DFT results

1. NiTi2S4 (C2/m): r2SCAN meta-GGA bulk modulus 79 GPa
2. Cu2SiO4 (R-3): r2SCAN+U bulk modulus 117 GPa
3. LaMn2P2 (I4/mmm): r2SCAN meta-GGA bulk modulus 79 GPa
4. CoNiGaAs (Pmn21), treated as non-magnetic: r2SCAN meta-GGA bulk modulus 152 GPa
5. Nb2VN3 (P-3m1): DFT (PBEsol) bulk modulus 339 GPa
6. iron orthotantalate (P21/c): r2SCAN+U+rVV10 bulk modulus 76 GPa
7. ErCrCoSi2 (P4/nmm): r2SCAN meta-GGA bulk modulus 131 GPa
8. FeF3 (Pmma): r2SCAN+U bulk modulus 53 GPa; vs experiment: FeF3 (R-3c): bulk modulus 12 GPa (powder, high-pressure energy-dispersive X-ray diffraction)
9. CoPdGe (P-62m): r2SCAN meta-GGA bulk modulus 160 GPa
10. Ge2TcO6 (P1): r2SCAN meta-GGA bulk modulus 242 GPa
11. Li2HgCdBi2 (P21/m): r2SCAN+D4 bulk modulus 29 GPa
12. TlAlSe2 (C2/c): r2SCAN+rVV10 bulk modulus 35 GPa
13. Zr6Ta2NbC2N7 (P63mc): r2SCAN meta-GGA bulk modulus 283 GPa
14. ScInO3 (R-3): r2SCAN meta-GGA bulk modulus 183 GPa
15. Na4B2O5 (C2/c): r2SCAN meta-GGA bulk modulus 58 GPa
16. Rh2Nb4O15 (C2/c): r2SCAN meta-GGA bulk modulus 127 GPa
17. Hg3IrO6 (R-3c): r2SCAN meta-GGA bulk modulus 42 GPa
18. Zr4MnBi2 (I4/mcm): r2SCAN meta-GGA bulk modulus 77 GPa
19. Ca5As8 (C2/m): r2SCAN meta-GGA bulk modulus 48 GPa
20. HgPt2Se3 (P-3m1): r2SCAN meta-GGA bulk modulus 62 GPa
21. BaMo2O2(P2O7)2 (P21/c): r2SCAN+U bulk modulus 69 GPa
22. Mn2GaC (P63/mmc): r2SCAN meta-GGA bulk modulus 166 GPa
23. WFe2 (P63/mmc): r2SCAN meta-GGA bulk modulus 228 GPa
24. CaMn3GaGe (P-6m2): r2SCAN meta-GGA bulk modulus 65 GPa